formula & symmetry & system & method & remark & result & experimental value \\
\hline
BiGaPt$_2$Mn$_2$ & R3m, rhombohedral & magnetic ordering: ferromagnetic & GGA-PBE & - & a 4.311 Å; lattice parameter c 22.24 Å; mass density 10.84 g/cm^3; mean nearest-neighbour (NN) spacing 2.597 Å & - \\
LaSc2S4I & P4/mmm & - & GGA-PBEsol & - & Debye temperature from elastic constants 224.8 K & - \\
SnCdS$_2$ & P4mm, tetragonal & - & DFT-LDA & - & formation energy per atom -0.34 eV/atom & - \\
Nb$_4$Ta$_4$As$_3$P$_5$ & Pm, monoclinic & uniaxial [100] strain of +1.6%, laterally clamped & PET-MAD-S 1.6 (machine-learned potential) & - & E$_{strained}$ − E$_{unstrained}$ 3.826 meV per atom; axial stress under uniaxial loading (tensile positive) 4.619 GPa & - \\
Ga$_4$As$_3$P & P-43m, cubic & - & GGA-PBE & - & calculated bandgap energy 0.49 eV & Ga4As3P (alloy, F-43m): band gap 1.72 eV (film, photoluminescence) \\
Al$_4$ZnMgTe$_8$ & F-43m, cubic & - & MACE-MPA-0 (machine-learned potential) & - & polycrystalline longitudinal sound velocity 3.755 km/s; isotropic aggregate V$_S$ 1.859 km/s; Debye temperature from elastic constants 202.7 K & - \\
TiCd$_2$GeO$_6$ & R3, rhombohedral & - & GGA-PBE & - & volume per atom 12.1 Å³/atom & - \\
SiGe & Cm, monoclinic & ε_[100] = +3%, uniaxial & HSE06@PBE & - & calculated bandgap energy 0.71 eV & Si0.5Ge0.5 (alloy, amorphous): optical gap 1.45 eV (film, hydrogenated a-Si,Ge:H, about 50 at.% Ge, glow discharge, Tauc plot) \\
TaNbSb2 & Imm2 & - & PET-OMAD-S (machine-learned potential) & - & volume per atom 20.7 Å³/atom & - \\
SnGe$_3$S$_2$Se$_2$ & Pm, monoclinic & +1.6% biaxial strain in (001), no Poisson relaxation & HSE06@PBE & - & calculated direct band gap 1.615 eV & - \\
Ru2Pt & C2/m & +4.5% shear strain between [001] and [010] & MACE-MPA-0 (machine-learned potential) & - & E$_{strained}$ − E$_{unstrained}$ 14.81 meV per atom; shear stress component 7.276 GPa & - \\
Ba3Ru2SnO9 & Cmmm & - & HSEsol & - & calculated bandgap energy 0.00 eV & - \\
TaOS & Cmmm, orthorhombic & at a pressure of 4 GPa & GGA-PBE & - & a 6.735 Å; lattice parameter b 8.524 Å; lattice parameter c 3.190 Å; mass density 8.304 g/cm^3; mean nearest-neighbour (NN) spacing 2.178 Å; shortest Ta–X distance (X in the first shell) 2.046 Å & - \\
HfN & P6$_3$/mmc, hexagonal & at a pressure of 10 GPa & DFT-LDA & - & DOS near E$_F$ (about ±0.2 eV) 0.245 states/eV per atom & - \\
1T-VCl$_2$ & - & - & PET-OMat-S+D3(BJ) (machine-learned potential) & not the ground state & C44 4.86 GPa; Poisson's ratio from the Hill-averaged bulk and shear moduli 0.226 & - \\
Ga$_2$InScO$_6$ & P-3m1, trigonal & - & MACE-MPA-0 (machine-learned potential) & - & B$_0$ 166 GPa & - \\
RuCo2Si6 & P-3m1 & at 10 GPa & GGA-PBE & - & volume per atom 12.9 Å³/atom & - \\
WTeO$_6$ & R-3, rhombohedral & +3% biaxial strain in (0001), no Poisson relaxation & GGA-PBE & - & mean nearest-neighbour (NN) spacing 1.923 Å; shortest W–X distance (X in the first shell) 1.922 Å; longest W bond length in the first coordination shell 1.922 Å & - \\
Bi$_2$AlGa & P3m1, trigonal & uniaxial [0001] strain of -2.4%, laterally clamped & GGA-PBEsol & without LO-TO splitting & maximum zone-center phonon frequency (no LO-TO splitting) 291 cm⁻¹ & - \\
GeBi$_2$Te$_4$ & - & nanosheet, under an in-plane biaxial strain of +2% & PET-OMat-S (machine-learned potential) & - & E$_{strained}$ − E$_{unstrained}$ 4.288 meV per atom; mean in-plane 2D stress (positive = tensile) 1.439 N/m & - \\
TaWS2Se2 & P3m1 & -0.75% biaxial strain in the (0001) plane & r2SCAN+rVV10 & - & E$_{strained}$ − E$_{unstrained}$ 1.911 meV per atom; average in-plane normal stress (+ tensile, − compressive) -1.988 GPa & - \\
Mg3Sb2 & P-3m1 & - & PET-MAD-S 1.6 (machine-learned potential) & without LO-TO splitting & maximum zone-center phonon frequency (no LO-TO splitting) 250 cm⁻¹ & - \\
GaAlSc$_2$SiO$_8$ & Cm, monoclinic & biaxially strained by +1% in the (010) plane & GGA-PBEsol & - & a 11.60 Å; lattice parameter b 2.906 Å; lattice parameter c 9.760 Å; mass density 4.154 g/cm^3; mean nearest-neighbour (NN) spacing 1.874 Å; shortest Sc–X distance (X in the first shell) 1.945 Å & - \\
AuCu3OS & R3m & - & GGA-PBE & doubtful & average ε$_∞$ 8.623; directionally averaged long-wavelength refractive index 2.937 & - \\